Simulation summary

| compound | symmetry | case | lab value | functional | remark | result |
|---|---|---|---|---|---|---|
| Co5Ge | Amm2 | - | - | DFT-HSE06 | doubtful: this method may have relaxed the cell to another structure than the given one | density of states within about 0.4 eV of the Fermi energy 0.313 states/eV per atom; spin polarization near E_F -36.39 % |
| CuPS3 | P42/mnm | +2.4% [001] uniaxial strain | - | DFT-PBEsol | - | softest optical mode frequency at q = 0 (negative if unstable) 39.18 cm-1 |
| Mo2W5 | R-3m | on the lattice of Ta2W5 | - | DFT-HSE06 | - | softest optical mode frequency at q = 0 (negative if unstable) 141.8 cm-1 |
| A15 V3Sn | Pm-3n | - | - | PBEsol+SOC | - | density of states within about 0.2 eV of the Fermi energy 1.641 states/eV per atom |
| tetragonal cesium superoxide | - | - | volume = 24.55 Å³/atom (diffraction) | MS-PBEl | - | mean atomic volume 25.7 Å3/atom |
| Pb4S3Se | R3m | - | - | DFT-PBEsol | - | harmonic mean of the directional hole effective masses 0.581 m0; C11 62.09 GPa; C12 55.77 GPa; C13 6.79 GPa; C33 22.03 GPa; C44 13.89 GPa |
| CrAg3Se4 | P-43m | - | - | DFT-PBEsol | - | mean atomic volume 28.0 Å3/atom |
| SnAu5 | R32 | at 5 GPa | - | rev-vdW-DF2 | - | density of states within about 0.2 eV of the Fermi energy 0.273 states/eV per atom |